Computed values

## CdMn2ZrO6 (space group #146)
HSE results
magnetization M: 0.80 μB/atom

## PoCl (space group #12)
optPBE-vdW results
atomic volume: 32.8 Å³ per atom

## Hf4ON (space group Cmmm)
rSCAN results
remark: doubtful: it includes the strain energy of another functional's geometry
formation energy: -1.67 eV atom⁻¹

## AuAlSe2 (space group #166)
r²SCAN results
lowest Γ-point phonon frequency excluding acoustic modes (imaginary reported as negative): 65.44 cm⁻¹
mean clamped-ion dielectric constant: 7.586
isotropically averaged refractive index n(λ → ∞): 2.754
linear birefringence (e-ray index minus o-ray index): 0.501

## Cs2SeF2Cl4 (space group I4/mmm), +1.5% uniaxial strain along [110]
PET-MAD-S 1.6 (machine-learned potential) results
atomic volume: 28.9 Å³ per atom

## InB3N4 (space group #215), under biaxial strain of +2% in the (111) plane
RS-DDH results
computed smallest valence-to-conduction band gap at the same k-point: 4.659 eV

## BeMg3Te4 (space group #8)
GGA-PBEsol results
remark: without LO-TO splitting
highest-frequency Γ mode without LO–TO splitting: 437 cm⁻¹

## RbInO2 (space group #160)
GGA-PBEsol results
stiffness matrix element C33: 186.4 GPa
stiffness matrix element C44: 24.31 GPa
ν (Hill average): 0.304
longitudinal acoustic velocity (polycrystalline average): 4.854 km s⁻¹
transverse elastic wave velocity in the polycrystal: 2.575 km s⁻¹
elastic Debye temperature θD: 344.8 K

## CaMgRh2O2 (space group #69)
r²SCAN results
lowest Γ-point phonon frequency excluding acoustic modes (imaginary reported as negative): -136.0 cm⁻¹

## BeCd2Zn5S8 (space group #160)
r²SCAN results
formation energy: -0.93 eV atom⁻¹

## Al4AsSb3 (space group #160)
DFT-LDA results
remark: doubtful: it includes the strain energy of another functional's geometry
formation energy: -0.19 eV atom⁻¹

## CaLiScIn (space group F-43m)
HSE results
DOS within ~0.2 eV of EF: 0.537 states/eV per atom
average Fermi velocity: 4.130 10⁵ m/s

## ZnAs2 (zinc diarsenide) (space group #164)
DFT-LDA results
atomic volume: 18.0 Å³ per atom
expt.: ZnAs2 (P21/c): volume = 23.29 Å³/atom (diffraction)

## Ni2B (dinickel boride) (space group #140)
DFT-LDA results
atomic volume: 8.2 Å³ per atom
expt.: volume = 8.82 Å³/atom (diffraction)

## KCo2P2 (space group #139)
r²SCAN results
DOS within ~0.2 eV of EF: 0.415 states/eV per atom

## LuOs2Al2B (space group #123)
rev-vdW-DF2+U results
DOS within ~0.2 eV of EF: 0.353 states/eV per atom

## Cd5S2SeTe2 (space group #160)
GGA-PBEsol results
atomic volume: 29.0 Å³ per atom

## WMoRu5Cu (space group #38)
SevenNet-0 (machine-learned potential) results
polycrystalline shear modulus in the Voigt-Reuss-Hill approximation: 45.88 GPa
E_VRH: 130.5 GPa
ν (Hill average): 0.422
longitudinal acoustic velocity (polycrystalline average): 5.253 km s⁻¹
transverse elastic wave velocity in the polycrystal: 1.930 km s⁻¹
elastic Debye temperature θD: 268.8 K

## Pb5SSe3Te (space group #160)
HSE results
computed smallest valence-to-conduction band gap at the same k-point: 0.850 eV

## PdNi2Al (space group #123)
GGA-PBEsol results
magnetization M: 0.16 μB/atom

## NbRu2Al (space group Fm-3m)
GGA-PBEsol results
remark: without LO-TO splitting
highest-frequency Γ mode without LO–TO splitting: 308 cm⁻¹

## HfFe4Pd (space group #216)
HSE results
DOS within ~0.2 eV of EF: 0.458 states/eV per atom
spin polarization near the Fermi level: -26.81 %
max. atomic spin moment ms: 2.998 μB

## BaMg2S3 (space group #71)
r²SCAN results
formation energy: -1.92 eV atom⁻¹

## Li2TeIBr5 (space group #8), uniaxial [100] strain of +2%
HSE06+D3 results
computed smallest valence-to-conduction band gap at the same k-point: 2.789 eV
ΔE vs. the undeformed cell: 1.090 meV atom⁻¹
axial stress under uniaxial loading (tensile positive): 0.579 GPa